First-principles data

Q: What does PET-OMAD-S (machine-learned potential) give for BST50 (Pm, no. 6) (uniaxially strained by +1.5% along [010])?
A: The volume is 12.3 Å³/atom.

Q: What does r2SCAN+D4 give for InAl2AsBi2 (Cm, no. 8)?
A: The volume is 30.3 Å³/atom.

Task: estimate the PET-OMat-S (machine-learned potential) result for Ni6FeMn (P4/mmm, no. 123).
Answer: volume 11.2 Å³/atom

Q: What does SevenNet-0+D3(BJ) (machine-learned potential) give for ilmenite-type lithium niobate?
A: The volume is 11.2 Å³/atom.
In experiments on LiNbO3 (R-3), the volume is 11.26 Å³/atom (diffraction).

Q: What does GGA-PBEsol give for PtFeSr (Imma, no. 74) (uniaxially strained by +2.4% along [100])?
A: The volume is 18.7 Å³/atom.

Q: What does GGA-PBE give for Fe3Lu4B6 (C2/m, no. 12)?
A: The volume is 13.0 Å³/atom.

Task: estimate the r²SCAN result for WTiO5 (Pmn2_1, no. 31) (uniaxially strained by +2% along [010]).
Answer: volume 13.3 Å³/atom

Task: estimate the MACE-MPA-0 (machine-learned potential) result for SnMnCaO4 (Imma, no. 74) (uniaxially strained by +3% along [100]).
Answer: volume 14.4 Å³/atom

Task: estimate the PET-MAD-S 1.6 (machine-learned potential) result for ZrTiH2 (Pm) (+1.5% biaxial strain in the (001) plane).
Answer: volume 11.7 Å³/atom

Q: What does GGA-PBEsol give for CuSbF4 (Cmmm) (at 8 GPa)?
A: The volume is 13.4 Å³/atom.

Q: What does MACE-MPA-0 (machine-learned potential) give for Zn2CdMg3O6 (Cm, no. 8) (-1.2% (001) biaxial strain)?
A: The volume is 12.8 Å³/atom.

Q: What does GGA-PBE give for zirconia (P4_2/nmc, no. 137) (+2% (001) biaxial strain)?
A: The volume is 11.9 Å³/atom.
As measured, unstrained ZrO2 (P42/nmc) has a volume of 11.16 Å³/atom (diffraction).